First-principles data

Ac2BrF5 (space group P-3, #147)
functional: r²SCAN
bulk modulus K: 35 GPa

BaCa3Au4 (space group P2/c)
functional: GGA-PBE
net spin moment: 0.00 μB per atom

CdSb2O6 (space group P21212, #18)
functional: r2SCAN+rVV10
net spin moment: 0.00 μB per atom

delafossite AgScO2 (space group R-3m)
functional: DD-r2SCANH with spin-orbit coupling
calculated bandgap energy: 3.99 eV
experimental value: optical gap 3.8 eV (powder, diffuse reflectance)

TlSbF8 (space group Cmmm, #65)
functional: optB86b-vdW
E_f: -2.10 eV per atom

beryllium aluminium oxide (space group Fd-3m, #227)
functional: r²SCAN
bulk modulus K: 226 GPa
experimental value: BeAl2O4 (Pnma): bulk modulus 242 GPa (high-pressure X-ray diffraction)

ZrAl4 (space group Cmmm)
functional: r²SCAN
atomic volume: 16.9 Å³ per atom

InSb2O4Cl (space group P4/mmm, #123)
functional: r²SCAN
mass per unit volume: 6.27 g/cm3
energy relative to the most stable decomposition products: 17 meV/atom
cohesive energy per atom: 4.02 eV per atom

tantalum-doped WS2 containing 20 mol% MoS2, with a dopant concentration of 10^20.56 cm⁻³, after growth in 10^−4 bar of hydrogen at 1100 °C and anion share 0.6 followed by annealing at 675 °C
functional: HSE06 defect energies with mass action
remark: hydrogen from H2 or its compound with the anion, whichever gives it the lower chemical potential; in holes, at the solubility limit
log₁₀(doping limit/cm⁻³): 20.75

TlAlI4(1 0 -1) slab (space group P21/m, #11)
functional: r2SCAN+rVV10
ionisation energy I at the semilocal level: 6.38 eV
electron affinity χ from a semilocal functional: 3.21 eV

NpAuPb (space group F-43m)
functional: r²SCAN
site magnetic moment (max.): 3.78 μ_B
J_s: 0.00 T
unsigned degree of spin polarisation at E_F: 0.0 %
E(lowest non-FM order) − E(FM): -19 meV per magnetic atom

LaNiSnH (space group Pnma), (101) surface, no spin
functional: r2SCAN+rVV10
γ_surf: 1.20 J/m^2